Simulation summary

Crystal; Symmetry; Case; Theory; Remark; Volume [Å³ per atom]; experimental value
Ga7Te10; R32; at p = 4 GPa; DFT (PBEsol); -; 27.4; Ga7Te10 (R32) at ambient pressure: volume = 31.10 Å³/atom (diffraction)
Mn; Fm-3m; -; DFT (PBE); doubtful; 10.8; Mn (I-43m): volume = 12.20 Å³/atom (diffraction)
W3MoTeSe7; Pm; (001) biaxial strain, ε = +3%; GFN1-xTB (tight binding); doubtful: it relaxed to a cell whose proportions differ from the given one's by over 8%; 20.0; -
CuPt-type In0.5Ga0.5As; -; -; PBE+D3(BJ); -; 26.2; -
ordered Sn0.1Ge0.9; Imm2; -; DFT (PBEsol); -; 24.6; -
WMoS3Se; P3m1; -1.5% [1-100] uniaxial strain; GFN1-xTB (tight binding); -; 17.6; -
Y2AgGa; P4/mmm; -; PET-OMat-S (machine-learned potential); -; 23.6; -
HfTi3S4O4; Cmmm; -; DFT-LDA; -; 14.2; -
SnGeO4; Cmmm; -; DFT (PBE); -; 11.3; -
PdPt3; R-3m; -; EAM (force field); -; 14.9; -
Cs2AgBiBr6; P4/mmm; -; DFT (PBEsol); -; 36.0; -
HP3-SiS2; -; -; PET-OMAD-S (machine-learned potential); -; 21.8; volume = 21.34 Å³/atom (diffraction)